Computed values

With HSE06 hybrid DFT, we obtain for CdGaAsS (R3m, No. 160) a lowest optical phonon frequency at Γ (imaginary shown as negative) of 54.17 1/cm. Calculations on Sr$_2$SnPbSi (Pm, No. 6) with HSE06 hybrid DFT yield a lowest optical phonon frequency at Γ (imaginary shown as negative) of 51.08 1/cm. Calculations on Sn$_2$TaNbO$_7$ (Cm, No. 8) (+3% uniaxial strain along [001], other dimensions held) with r2SCAN meta-GGA yield a lowest optical phonon frequency at Γ (imaginary shown as negative) of 58.33 1/cm, an average ε$_∞$ of 5.455 and an isotropically averaged refractive index n(λ → ∞) of 2.336. With MACE-MPA-0 (machine-learned potential), we obtain for YScGe$_2$O$_7$ (C2, No. 5) a lowest optical phonon frequency at Γ (imaginary shown as negative) of 92.89 1/cm. Calculations on ordered Sc$_{0.6}$Al$_{0.4}$N (C2/m, No. 12) with DFT (PBEsol) yield a lowest optical phonon frequency at Γ (imaginary shown as negative) of 163.5 1/cm, an average ε$_∞$ of 8.755, a mean phonon thermal conductivity κ$_{ph}$ at a temperature of 300 K of 13.60 W/(m K), a directionally averaged lattice thermal conductivity at 300 K without isotope scattering of 13.60 W/(m K) and an isotropically averaged refractive index n(λ → ∞) of 2.959. Calculations on CdSiN2 (I-42d) with DFT (PBEsol) yield a lowest optical phonon frequency at Γ (imaginary shown as negative) of 124.9 1/cm, a mean phonon thermal conductivity κ$_{ph}$ at a temperature of 300 K of 25.23 W/(m K), a κ$_{lat}$ ⊥ c at 300 K of 25.98 W/(m K), a c-axis phonon thermal conductivity κ$_{ph}$ at T = 300 K of 23.75 W/(m K) and a directionally averaged lattice thermal conductivity at 300 K without isotope scattering of 26.88 W/(m K). Calculations on MnP-type tungsten monophosphide (Pnma, No. 62) (+3% biaxial strain in the (001) plane) with HSE06 hybrid DFT yield a lowest optical phonon frequency at Γ (imaginary shown as negative) of 124.5 1/cm. With PET-OMat-S (machine-learned potential), we obtain for Ta2NbC2 (C2/c) a lowest optical phonon frequency at Γ (imaginary shown as negative) of 115.9 1/cm. Calculations on BaCuAl$_2$ (R$\bar{3}$m, No. 166) with DFT (PBEsol) yield a lowest optical phonon frequency at Γ (imaginary shown as negative) of 82.38 1/cm, an ab-plane electron-phonon resistivity at 300 K of 24.49 μΩ·cm, a phonon-limited resistivity along the c axis at 300 K of 70.89 μΩ·cm, an e-ph coupling constant of 0.660 and a 300 K electron mean free path of 5.327 nm. Calculations on ZrSn$_2$ (Cmcm, No. 63) with DFT (PBEsol) yield a lowest optical phonon frequency at Γ (imaginary shown as negative) of 72.82 1/cm. With rev-vdW-DF2, we obtain for 2H-molybdenum(IV) telluride (at 3 GPa) a lowest optical phonon frequency at Γ (imaginary shown as negative) of 34.10 1/cm, a mean phonon thermal conductivity κ$_{ph}$ at a temperature of 300 K of 16.30 W/(m K), a κ$_{lat}$ ⊥ c at 300 K of 21.62 W/(m K), a c-axis phonon thermal conductivity κ$_{ph}$ at T = 300 K of 5.682 W/(m K) and a directionally averaged lattice thermal conductivity at 300 K without isotope scattering of 17.44 W/(m K). As measured, MoTe2 (P63/mmc) at ambient pressure has a thermal conductivity of 2.5 W/(m K) (single crystal, along c, 300 K, TDTR) and a thermal conductivity of 19 W/(m K) (single crystal, in the basal plane, 300 K, beam-offset TDTR). Calculations on Cu2CdSiSe4 (Pmn21) (+1% uniaxial strain along [010]) with HSE06 hybrid DFT yield a lowest optical phonon frequency at Γ (imaginary shown as negative) of 43.77 1/cm. With r2SCAN meta-GGA, we obtain for CaMg$_2$H$_6$ (P4/mmm, No. 123) a lowest optical phonon frequency at Γ (imaginary shown as negative) of 155.2 1/cm. Calculations on Hf$_3$Si$_5$ (P$\bar{6}$2m, No. 189) with MACE-MPA-0 (machine-learned potential) yield a lowest optical phonon frequency at Γ (imaginary shown as negative) of 88.78 1/cm. With PET-OMAD-S (machine-learned potential), we obtain for Ti4Pt4SnSi3 (I-42m) a lowest optical phonon frequency at Γ (imaginary shown as negative) of 102.1 1/cm, a mean phonon thermal conductivity κ$_{ph}$ at a temperature of 300 K of 18.64 W/(m K), a κ$_{lat}$ ⊥ c at 300 K of 19.74 W/(m K), a c-axis phonon thermal conductivity κ$_{ph}$ at T = 300 K of 16.45 W/(m K) and a directionally averaged lattice thermal conductivity at 300 K without isotope scattering of 19.08 W/(m K). Calculations on L12 Pt$_3$Ag (+2.4% biaxial strain in the (001) plane) with DFT-LDA yield a lowest optical phonon frequency at Γ (imaginary shown as negative) of 106.2 1/cm. With DFT (PBEsol), we obtain for WC-type niobium mononitride a lowest optical phonon frequency at Γ (imaginary shown as negative) of 524.0 1/cm. Calculations on spinel zinc gallium oxide with AM05 yield a lowest optical phonon frequency at Γ (imaginary shown as negative) of 124.9 1/cm. Calculations on 211 MAX phase vanadium aluminium carbide (+1.5% uniaxial strain along [1-100]) with DFT (PBEsol) yield a lowest optical phonon frequency at Γ (imaginary shown as negative) of 110.1 1/cm. With DFT (PBEsol), we obtain for MgTiRhIn (F$\bar{4}$3m, No. 216) (on the lattice of MgTiRhAl) a lowest optical phonon frequency at Γ (imaginary shown as negative) of 194.9 1/cm. Calculations on thortveitite-type scandium digermanate with DFT (PBEsol) yield a lowest optical phonon frequency at Γ (imaginary shown as negative) of -57.83 1/cm, an average ε$_∞$ of 3.888 and an isotropically averaged refractive index n(λ → ∞) of 1.972. As measured, Sc2Ge2O7 (C2/m) has a refractive index of 1.847. Calculations on TaPd (P4/nmm, No. 129) (+1.6% uniaxial strain along [100], other dimensions held) with DFT (PBEsol) yield a lowest optical phonon frequency at Γ (imaginary shown as negative) of 129.7 1/cm. Calculations on SrRu$_2$O$_6$ (P$\bar{3}$1m, No. 162) (-4.5% biaxial strain in the (0001) plane) with DFT (PBEsol) yield a lowest optical phonon frequency at Γ (imaginary shown as negative) of 105.6 1/cm. With DFT (PBEsol), we obtain for LiSn2I5 (C2) (-1% uniaxial strain along [100]) a lowest optical phonon frequency at Γ (imaginary shown as negative) of 26.88 1/cm, an average ε$_∞$ of 8.330 and an isotropically averaged refractive index n(λ → ∞) of 2.886. Calculations on WCl6 (R-3) (at 2 GPa) with PET-OMAD-S+D3(BJ) (machine-learned potential) yield a lowest optical phonon frequency at Γ (imaginary shown as negative) of 92.65 1/cm. With DFT-LDA, we obtain for Mo$_4$Se$_3$ (R$\bar{3}$m, No. 166) a lowest optical phonon frequency at Γ (imaginary shown as negative) of -32.07 1/cm. Calculations on Mn$_2$IrGe (P4/mmm, No. 123) with DFT (PBEsol) yield a lowest optical phonon frequency at Γ (imaginary shown as negative) of 137.4 1/cm. With PET-MAD-S 1.6 (machine-learned potential), we obtain for Ag$_2$MgGeSeTe$_3$ (Cm, No. 8) a lowest optical phonon frequency at Γ (imaginary shown as negative) of 36.99 1/cm. With HSE06 hybrid DFT, we obtain for Sr3VPO8 (R3m) (at 5 GPa) a lowest optical phonon frequency at Γ (imaginary shown as negative) of -55.39 1/cm. Calculations on Pd2PtCu (P4/mmm) (on the lattice of Pd2PtAu) with SevenNet-0 (machine-learned potential) yield a lowest optical phonon frequency at Γ (imaginary shown as negative) of 49.77 1/cm. Calculations on VPdSb (F-43m) (at 2.5 GPa) with DFT (PBEsol) yield a lowest optical phonon frequency at Γ (imaginary shown as negative) of 174.1 1/cm. With r2SCAN meta-GGA, we obtain for MgTi$_2$Cr (P4/mmm, No. 123) (on the lattice of MgTi2Mo) a lowest optical phonon frequency at Γ (imaginary shown as negative) of 110.3 1/cm.